Calculated properties

According to Stillinger-Weber (force field), zinc selenide (ZnSe) (+2% biaxial strain in the (111) plane, other dimensions held) has a strain energy per atom of 8.498 meV/atom and a mean in-plane stress σ$_{∥}$ (positive = tensile) of 2.986 GPa.
At the DFT (PBEsol) level, Li$_{2}$SrNb$_{2}$O$_{7}$ in Cmcm shows a lattice constant a of 17.96 Å, a lattice constant b of 5.584 Å, a cell length c of 5.570 Å, a volumetric mass density of 4.748 g/cc, an avg. NN distance r$_{NN}$ of 2.001 Å and a shortest Nb–X distance (X in the first shell) of 1.860 Å. As measured, Li2SrNb2O7 (Cmcm) has a = 18.007, b = 5.598, c = 5.592 Å (diffraction, on the paper's own axes).
According to DFT (PBE), B2AlN3 in I-4m2 has a G$_{VRH}$ of 221.4 GPa, an isotropic Young's modulus in the Voigt–Reuss–Hill (VRH) scheme of 529.9 GPa, an elastic stiffness coefficient c$_{11}$ of 651.5 GPa, an elastic stiffness coefficient c$_{12}$ of 39.11 GPa and an elastic stiffness coefficient c$_{13}$ of 163.2 GPa.
According to DFT-LDA, Ta$_{2}$MoCo$_{9}$ in R3m (+1.6% biaxial strain in the (0001) plane, other dimensions held) has a DOS within ~0.4 eV of E$_{F}$ of 1.016 states/eV per atom, a strain energy per atom of 12.54 meV/atom and a mean in-plane stress σ$_{∥}$ (positive = tensile) of 10.69 GPa.
At the DFT (PBEsol) level, Ru$_{4}$Mo$_{3}$ in R$\bar{3}$m shows a volumetric mass density of 11.54 g/cc, an avg. NN distance r$_{NN}$ of 2.709 Å, a lattice constant a of 2.719 Å, a cell length c of 46.68 Å and an average nearest-neighbor distance at the 12-coordinate Mo site of 2.723 Å.
At the r2SCAN meta-GGA level, MgCd$_{2}$ZnTe$_{4}$ in Cm (+1.5% shear strain between [100] and [010]) shows an effective mass of electrons of 0.13 mₑ.
At the rev-vdW-DF2 level, ordered GeS$_{0.5}$Se$_{0.5}$ in Pmn2$_{1}$ (-1.2% biaxial strain in the (010) plane) shows a strain energy per atom of 2.132 meV/atom and a mean in-plane stress σ$_{∥}$ (positive = tensile) of -1.270 GPa.
At the SevenNet-l3i5+D3(BJ) (machine-learned potential) level, LaBiAl2O6 in P4/mmm shows a formation energy of -2.79 eV atom⁻¹.
At the PBE+D3(BJ) level, HfTe2 in P-3m1 (+1.2% uniaxial strain along [0001]) shows a computed energy gap of 0.00 eV.
According to r2SCAN meta-GGA, nickel monosilicide (NiSi) in Pmmn (+1.2% uniaxial strain along [010]) has a min. optical phonon freq. at Γ (imag. as negative) of 178.3 cm⁻¹.
According to SevenNet-0 (machine-learned potential), cubic calcium titanate has a G$_{VRH}$ of 97.69 GPa, an isotropic Young's modulus in the Voigt–Reuss–Hill (VRH) scheme of 247.3 GPa, an elastic stiffness coefficient c$_{11}$ of 322.0 GPa, an elastic stiffness coefficient c$_{12}$ of 103.0 GPa and an elastic stiffness coefficient c$_{44}$ of 90.53 GPa. As measured, CaTiO3 (Pnma) has a shear modulus of 106 GPa (ultrasonic interferometry).
According to LAK, MgZn$_{2}$S$_{3}$ in Imm2 has a directional harmonic mean hole mass ⟨1/m$_{h}$*⟩⁻¹ of 0.542 mₑ.
According to DFT (PBEsol), Ga$_{3}$AlN$_{3}$As in P3m1 has a DOS within ~0.2 eV of E$_{F}$ of 0.101 states/eV per atom.
At the PET-OMAD-S (machine-learned potential) level, Y2TaAsO8 in Cm (-2% biaxial strain in the (100) plane) shows a strain energy per atom of 9.135 meV/atom and a mean in-plane stress σ$_{∥}$ (positive = tensile) of -6.147 GPa.
At the DFT (PBEsol) level, ordered Ga$_{1.5}$Al$_{0.5}$O$_{3}$ in R3 (+2.4% uniaxial strain along [1-100], other dimensions held) shows an avg. NN distance r$_{NN}$ of 1.918 Å, a shortest Ga–X distance (X in the first shell) of 1.925 Å and a longest Ga–neighbour distance in the first coordination sphere of 2.135 Å.
At the HSE06@PBE level, monoclinic Sn2ZrGeS4Se4 in #5 shows a computed direct band gap of 2.407 eV.
According to EAM (force field), copper (Cu) has a G$_{VRH}$ of 47.97 GPa, an isotropic Young's modulus in the Voigt–Reuss–Hill (VRH) scheme of 129.0 GPa, an elastic stiffness coefficient c$_{11}$ of 170.0 GPa, an elastic stiffness coefficient c$_{12}$ of 121.8 GPa, an elastic stiffness coefficient c$_{44}$ of 75.82 GPa and a maximum phonon frequency at Γ (simulation cell) of 278.1 cm⁻¹. As measured, Cu (Fm-3m) has a shear modulus of 44 GPa (approximate), a Young's modulus of 125 GPa (fcc), a C11 of 168.4 GPa (cubic, single crystal, 298 K), a C12 of 123 GPa (fcc, single crystal, 298 K) and a C44 of 75.7 GPa (fcc).
According to r2SCAN meta-GGA, cubic barium zirconate (started as R3m) (remark: without LO-TO splitting) has a highest-frequency Γ mode without LO–TO splitting of 496 cm⁻¹. As measured, it has a highest zone-centre phonon of 520 cm⁻¹ (cubic perovskite, ceramic, IR spectroscopy).
According to DFT (PBEsol), Pb2SnTiO6 in R3m has a directional harmonic mean hole mass ⟨1/m$_{h}$*⟩⁻¹ of 0.739 mₑ.
According to DFT (PBEsol), SnGeSi in Imm2 (-0.8% biaxial strain in the (100) plane) has an atomic volume of 25.0 Å3/atom.
According to DFT (PBEsol), ordered Ba$_{0.5}$Sr$_{0.5}$Si$_{2}$ in P$\bar{3}$m1 has an atomic volume of 23.6 Å3/atom.
According to HSE06 hybrid DFT, Li3CuF6 in P21/c has a computed energy gap of 3.68 eV.
According to r2SCAN+rVV10, ordered Hf$_{0.5}$Ti$_{0.5}$N in P4/mmm (on the lattice of HfZrN2) has a DOS within ~0.2 eV of E$_{F}$ of 0.473 states/eV per atom and a Fermi-surface average of v$_{F}$ of 6.558 10⁵ m/s.
At the DFT (PBEsol) level, BaFe2HfO6 in R32 shows a DOS within ~0.2 eV of E$_{F}$ of 0.442 states/eV per atom, a spin polarisation near the Fermi level of -63.79 % and a maximum site-projected spin moment of 2.647 Bohr magnetons.